Computed values

crystal & space group & case & method & remark & result & experimental value \\
\hline
CrMoCN & P3m1 & - & PBEsol & doubtful: it includes the strain energy of another functional's geometry & formation energy from the elements -0.35 eV atom⁻¹ & - \\
gamma-gallium(II) selenide & R3m & ultrathin sheet, 2-layer stack & PBEsol+D3(BJ) & - & computed Eg^dir 1.477 eV & GaSe (R3m): band gap 2.3 eV (film, doped, 3 layers, 77 K, Scanning tunnelling spectroscopy) \\
AuPt3 & Pm-3m & - & PBEsol & - & V/N 15.5 Å³ per atom & - \\
SnTiSrBaO6 & F-43m & - & RPBE & doubtful & conduction-band effective mass 2.80 mₑ & - \\
Co3NiSi8 & Cmmm & neutral Co-on-Si antisite (next to 2 Co and 2 Ni), 24-atom cell, from the pure elements & MACE-MPA-0 (machine-learned potential) & - & ΔEf 0.78 eV & - \\
Al2Zr4CN & P-3m1 & substitutional O on the C site (O_C), substituted fraction x = 1/4 & PBEsol & - & DOS near EF (about ±0.4 eV) 0.382 states/eV per atom & - \\
AlN & F-43m & - & PET-OMat-S (machine-learned potential) & - & V/N 10.7 Å³ per atom & AlN (P63mc): volume 10.43 Å³/atom (diffraction) \\
copper diselenide (CuSe2) & Pnnm & - & PBE & - & formation energy from the elements -0.09 eV atom⁻¹ & formation enthalpy -43.1 kJ/mol (at 298 K, by calorimetry) \\